B1 RbF | DFT (LDA) (remark: of the electrons alone, at long wavelengths) | refractive index: 1.49 | birefringence: 0.000 [observed: refractive index 1.398 (at 589.3 nm, immersion method)]
orthorhombic perovskite SmScO3 | DFT (PBEsol) (remark: of the electrons alone, at long wavelengths) | refractive index: 2.21 | birefringence: 0.0636 [observed: SmScO3 (Pnma): refractive index 2.07 (film, ellipsometry at 400 nm)]
calcite CaCO3 (space group R-3c) | r2SCAN0 (remark: of the electrons alone, at long wavelengths) | refractive index: 1.57 | birefringence: 0.150 [observed: refractive index 1.58 (chalk, powder, average index), size of the birefringence 0.17 (calcite, single crystal, visible light)]
LiMgVO4 (space group Cmcm) | DFT (LDA) (remark: of the electrons alone, at long wavelengths) | refractive index: 1.92 | birefringence: 0.0235
ZnCr2O4 (space group Fd-3m), on the r2SCAN+U structure | r2SCAN+U with independent particles and HSE06's gap, at long wavelengths | refractive index: 2.07 | birefringence: 0.00480
ceria (CeO2) (space group #225) | DFT (r2SCAN) (remark: of the electrons alone, at long wavelengths) | refractive index: 2.65 [observed: refractive index 2.2 (cubic, at 5000 nm)]
NaCl-type BaO | r2SCAN+D3 (remark: of the electrons alone, at long wavelengths) | refractive index: 1.97 | birefringence: 0.000 [observed: refractive index 1.98 (at 589 nm, made by fusion)]
baghdadite (Ca3ZrSi2O9) | BLYP (remark: of the electrons alone, at long wavelengths) | refractive index: 1.80 | birefringence: 0.0340 [observed: refractive index 1.658 (baghdadite, at 589 nm, middle principal value)]